Simulation summary

lead(IV) oxide (No. 87), -1.5% axial strain in the [110] direction by DFT (PBEsol) (remark: without LO-TO splitting) → top zone-centre optical mode 605 cm^-1; vs experiment: unstrained PbO2 (P42/mnm): highest zone-centre phonon = 653 cm⁻¹ (Raman)
LaPtO4 (No. 2), at the lattice parameters of LaNiO4 by hybrid DFT (HSE06) (remark: doubtful: the run may have ended in a false, metastable or unconverged electronic or spin state) → average DOS within approximately ±0.2 eV of the Fermi level 0.317 states/eV per atom
Rb2Pt (No. 225), at the lattice parameters of K2Pt by PBE0 → computed bandgap energy 2.98 eV
CsRbGeBr4 (No. 107) by MACE-MPA-0+D3(BJ) (machine-learned potential) → compression modulus 16 GPa
21R-carborundum, +2.4% axial strain in the [1-100] direction by DFT (PBEsol) → total (electronic + ionic) dielectric constant 10.7; vs experiment: unstrained SiC (4H, P63mc): static permittivity = 10 (300 K)
TaNb2Pd6Al3 (Cmmm) by DFT (r2SCAN) → Ta–neighbour distance averaged over the 12 closest atoms 2.879 Å
VSnS2Se2 (No. 164), +1% (0001) biaxial strain by r²SCAN+D3(BJ) (remark: without LO-TO splitting) → top zone-centre optical mode 366 cm^-1
Cd2Ta2O7 (Fd-3m) by MS1 → cell volume per atom 13.0 Å^3/atom; vs experiment: volume = 12.71 Å³/atom (diffraction)
TiAuAl (No. 216) by DFT (PBEsol) → E_f -0.46 eV per atom
Mg2ZrS3O (No. 8) by HSE12s → computed bandgap energy 3.11 eV
sodium lanthanum disulfide (No. 166) by DFT-LDA → computed bandgap energy 2.31 eV
Y4AsBiSb2 (No. 65), -1.2% (001) biaxial strain by DFT (r2SCAN) → unit-cell edge length a 8.605 Å, unit-cell edge length b 12.14 Å, lattice parameter c 4.364 Å, crystallographic density D_x 6.435 g/cm3, avg. NN distance r_NN 2.997 Å, minimum first-shell distance around Bi 3.131 Å
FeSbS (P21/c) by DD-r²SCANH → computed bandgap energy 1.07 eV
TiNiCuAl (F-43m), at 8 GPa by PET-OMAD-S (machine-learned potential) → cell volume per atom 12.2 Å^3/atom
Au3In4 (No. 166) by DFT (r2SCAN) → crystallographic density D_x 10.93 g/cm3, avg. NN distance r_NN 2.814 Å, unit-cell edge length a 4.516 Å, lattice parameter c 27.11 Å, average distance from the Au site to the atoms in its nearest-neighbour shell 3.227 Å
wurtzite MgTe (P63mc), +0.75% biaxial strain in the (0001) plane by hybrid DFT (HSE06) → computed bandgap energy 3.21 eV; vs experiment: unstrained MgTe (β, wurtzite, P63mc): band gap = 3.49 eV (direct)